| crystal | space group | case | functional | remark | result | observed |
|---|---|---|---|---|---|---|
| ZrHfO4 | I-4m2 | - | DFT (PBE) | - | unit cell dimension a 4.018 Å; lattice constant c 10.68 Å; crystal density 6.428 g/cm³; mean distance to the closest neighbouring atom 2.075 Å; shortest interatomic contact 2.070 Å | - |
| WC-type VN | P-6m2 | (11-20) surface, 6.8 Å film | DFT (PBEsol) | - | calculated bandgap 0.0 eV | bulk VN (NaCl type, Fm-3m): band gap = 0 eV (a metal, no gap) |
| GaAlSb2 | R3m | (11-20) surface, 13.2 Å film | r2SCAN meta-GGA | doubtful: it includes the strain energy of another functional's geometry | surface formation energy 0.6 J m-2 | - |
| CoNi3Si8 | C2/m | neutral Si monovacancy (V(Si)) (site 2 of 4), 36-atom cell | DFT-LDA | - | density of states within about 0.4 eV of the Fermi energy 0.258 states/eV per atom | - |
| Ba2CaB2O6 | C2/m | (100) surface, 8.4 Å film | DFT (PBEsol) | - | mean distance to the closest neighbouring atom 1.705 Å; extent of the slab's atomic coordinates along the surface normal 8.172 Å; shortest interatomic contact 1.353 Å | - |
| MgZnBr4 | P2/m | - | PBE+D4 | - | directional harmonic mean hole mass ⟨1/mh*⟩⁻¹ 1.123 m₀ | - |
| HfZrTi2N4 | I4/mmm | (100) surface, 6.6 Å film | DFT (PBE) | doubtful: it includes the strain energy of another functional's geometry | surface formation energy 1.3 J m-2 | - |
| WNbO4 | Cmmm | (010) surface, 7.0 Å film | DFT (PBE) | doubtful: it includes the strain energy of another functional's geometry | surface formation energy 0.9 J m-2 | - |
| monoclinic HfO2 | P21/c | (010) surface, 10.3 Å film | PBE0@PBE | - | calculated lowest direct bandgap 4.010 eV | bulk HfO2 (monoclinic, P21/c): smallest direct gap = 5.61 eV (powder, 300 K, diffuse reflectance) |
| SnGeS2 | Pmc21 | - | rev-vdW-DF2 | - | directional harmonic mean hole mass ⟨1/mh*⟩⁻¹ 0.781 m₀ | - |
| Ag2CuSn | Pmn21 | - | DFT (PBEsol) | - | density of states within about 0.2 eV of the Fermi energy 0.270 states/eV per atom | - |
| SnSSe | P63mc | 2D sheet, 2 layers | HSEsol | doubtful | ionization potential 6.9 eV | - |
| Na4SiGeSO5 | Cm | - | PBEsol+D3(BJ) | doubtful: it includes the strain energy of another functional's geometry | mixing energy relative to Na4SiGeO6 and Na4SiGeS6 in the Cm structure 67.95 meV per atom | - |
| BiSbTe2Se | - | sheet | PBE+D3(BJ) | doubtful | ionization potential 5.5 eV | - |
| dipotassium tetrachloroplatinate | P4/mmm | neutral Pt monovacancy (V(Pt)), 28-atom cell | r2SCAN meta-GGA | - | average nearest-neighbor outward relaxation at the defect site 0.308 Å; greatest distance moved by any host atom 0.308 Å | - |
| Co2Ni2Al3In | I4mm | - | PET-OMat-S (machine-learned potential) | - | bulk modulus B 152 GPa | - |
| delta-WN | P-6m2 | (11-20) surface, 5.7 Å film | DFT-LDA | doubtful: it includes the strain energy of another functional's geometry | surface formation energy 2.2 J m-2 | - |
| Ga4AsBi3 | Amm2 | Se substituting for As, 1 in 4 | r2SCAN meta-GGA | - | density of states within about 0.4 eV of the Fermi energy 0.133 states/eV per atom | - |
| β-trigermanium tetranitride | P63/m | neutral N monovacancy (V(N)) (site 2 of 2), 28-atom cell, N-rich | DFT (PBEsol) | - | E_f 2.9 eV | - |
| Ti2RuAl | P4/mmm | (110) surface, 8.8 Å film | DFT (PBEsol) | - | mean distance to the closest neighbouring atom 2.595 Å; extent of the slab's atomic coordinates along the surface normal 6.914 Å; shortest interatomic contact 2.496 Å | - |
| dilithium chromate | Cmcm | neutral O monovacancy (V(O)) (2-fold site), 28-atom cell, from the pure elements | r2SCAN+rVV10 | doubtful: it includes the strain energy of another functional's geometry | E_f 3.2 eV | - |
| aluminium antimonide | I-4m2 | neutral Sb on the Al site (Sb(Al)), under +1.6% of biaxial strain in the (001) plane, 54-atom cell | DFT (PBEsol) | - | average nearest-neighbor outward relaxation at the defect site 0.244 Å; greatest distance moved by any host atom 0.244 Å | - |
| In3GaAl2N6 | P3m1 | Si substituting for N (Si(N)) (next to 3 Al and 1 In), 1 in 18 | PW91 | - | total spin moment per cell 1 μ_B; highest spin moment of any atom 0.192 μ_B | - |
| Ti3Al | P63/mmc | (0001) surface, 4.6 Å film | DFT (PBEsol) | - | mean distance to the closest neighbouring atom 2.635 Å; extent of the slab's atomic coordinates along the surface normal 2.550 Å; shortest interatomic contact 2.600 Å | - |